rhombohedral Be2Zn2STe3 (R3m, No. 160) by r²SCAN -> cell volume per atom 23 Å³/atom
Hg2GeSe4 (I-42m) by GGA-PBEsol -> cell volume per atom 28 Å³/atom; vs expt.: Hg2GeSe4 (I-4): volume = 25.93 Å³/atom (diffraction)
hexagonal TaAg5 (P-62m, No. 189) by BEEF-vdW -> cell volume per atom 18 Å³/atom
tetragonal NpSb (P4/mmm, No. 123) by rVV10 -> cell volume per atom 27 Å³/atom; vs expt.: NpSb (Fm-3m): volume = 30.58 Å³/atom (diffraction)
R-Nb2O5 (C2/m, No. 12) by HSE -> cell volume per atom 14 Å³/atom; vs expt.: volume = 14.64 Å³/atom (diffraction)
1T-PtS2 (P-3m1) by optB88-vdW -> cell volume per atom 19 Å³/atom; vs expt.: volume = 18.26 Å³/atom (diffraction)
tetragonal Zr2HgAl (P4/mmm, No. 123) by SevenNet-l3i5 (machine-learned potential) -> cell volume per atom 20 Å³/atom
cubic LiBaH3 (Pm-3m, No. 221) by SCAN -> cell volume per atom 13 Å³/atom